Calculated properties

PBEsol run on wurtzite-stannite copper cadmium germanium sulfide finished: lattice constant a = 7.637 Å, lattice constant b = 6.488 Å, lattice constant c = 6.246 Å [measured: a = 7.705 Å (powder X-ray diffraction, on the paper's own axes)]
optB88-vdW run on TaWMoN₃ (P3m1), Bi_{Ta}, 1 of 4 replaced finished: density of states within about 0.4 eV of the Fermi level = 0.469 states/eV per atom
PET-OMAD-S+D3(BJ) (machine-learned potential) run on ordered Sc₀.₅Ga₀.₅N (Pmn2₁) finished: volume = 12.3 Å³/atom
PBEsol run on InAlCO (P3m1), Cd_{In}, 1 of 9 replaced finished: lattice constant a = 3.407 Å, lattice constant c = 5.438 Å, mean distance from the doped site to its 4 nearest neighbours = 2.275 Å, change in volume per atom = -0.045 %
r2SCAN+rVV10 run on aluminum nitride, (001) thin film, around 10 Å in thickness finished: electron affinity = 1.22 eV
r²SCAN run on KNaTe (F4̄3m) finished: calculated band gap = 2.62 eV
HSE06@PBE run on Zn2SiGeN4 (P21) finished: calculated band gap = 3.60 eV
MS2 run on AuCuSn2 (P3m1) finished: density of states within about 0.4 eV of the Fermi level = 0.330 states/eV per atom
PBEsol run on CoCu₂(001) surface (I4/mmm), 11.0 Å thick film finished: mean distance to the nearest neighbour = 2.459 Å, distance between the film's outermost nuclei = 9.083 Å, shortest distance between two atoms = 2.459 Å
r2SCAN+rVV10 run on TaWMoS₆ (Cm), 2D form, N = 2 layers finished: cleavage energy = 0.41 J/m2
LDA run on MnP, (100) film, about 8 Å thick, with As for the outermost P finished: work function = 4.93 eV
PBEsol run on Cr4MnVO8 (F-43m) (remark: not the ground state; doubtful) finished: density of states within about 0.4 eV of the Fermi level = 0.325 states/eV per atom, spin polarisation near the Fermi level = 13.62 %
HSE06@PBE run on GeSi3 (Pmn21) finished: calculated band gap = 0.94 eV
r²SCAN run on Zr2NbMoC4 (P-1), Si substituting for C (next to 2 Mo, 1 Nb and 3 Zr), 1 in 16 (remark: doubtful: it includes the strain energy of another functional's geometry) finished: substitution energy = 2.20 eV
LDA run on In₃P₂As (I4/mmm) finished: density of states within about 0.2 eV of the Fermi level = 0.525 states/eV per atom
r²SCAN run on TiWAgCu₂(110) surface (I4mm), 5.7 Å thick film finished: density of states within about 0.2 eV of the Fermi level = 1.160 states/eV per atom
r²SCAN run on ordered Ga₀.₅Al₀.₅P (R3m), Cd_{Al} (site 2 of 2), 1 of 8 replaced (remark: doubtful: the moment doesn't fit the electron count, so bands are partly filled on this k-mesh) finished: net spin moment of the cell = 0.555 μB, largest spin moment on one atom = 0.074 μB
PBEsol run on B1 barium sulfide(110) surface, 20.2 Å thick film finished: mean distance to the nearest neighbour = 3.096 Å, distance between the film's outermost nuclei = 17.70 Å, shortest distance between two atoms = 3.024 Å
r²SCAN run on BeCdSn₂P₄(100) surface (I4̄), 11.3 Å thick film finished: surface energy = 0.84 J/m2
PBE run on cubic barium stannate finished: shear modulus (Hill average) = 88.87 GPa, Young's modulus (Hill average) = 218.7 GPa, elastic constant C11 = 251.0 GPa, elastic constant C12 = 77.47 GPa, elastic constant C44 = 90.31 GPa, Poisson's ratio (Hill average) = 0.231 [measured: shear modulus 99.9 GPa (polycrystal, 95% dense, ultrasonic pulse-echo), Young's modulus 244 GPa (cubic, ceramic), Poisson's ratio 0.22 (cubic, ceramic, 298 K, about 95% dense, derived from measured E and G)]
WC run on TiPtSi₂(100) surface (Pmn2₁), 7.1 Å thick film finished: work function = 3.85 eV
PBEsol run on CrFe₄B₂Si (I4/mcm) finished: volume = 9.5 Å³/atom
PBE run on B2 HfRu finished: density of states within about 0.4 eV of the Fermi level = 0.276 states/eV per atom, Drude plasma energy (mean over directions) = 4.178 eV, resistivity times mean free path, ρλ (mean over directions) = 22.58 10⁻¹⁶ Ω m²
MS2 run on rock-salt ScN (Fm-3m) finished: longitudinal speed of sound in a polycrystal = 10.29 km/s, transverse speed of sound in a polycrystal = 6.411 km/s, elastic Debye temperature = 933.2 K [measured: Debye temperature 721 K]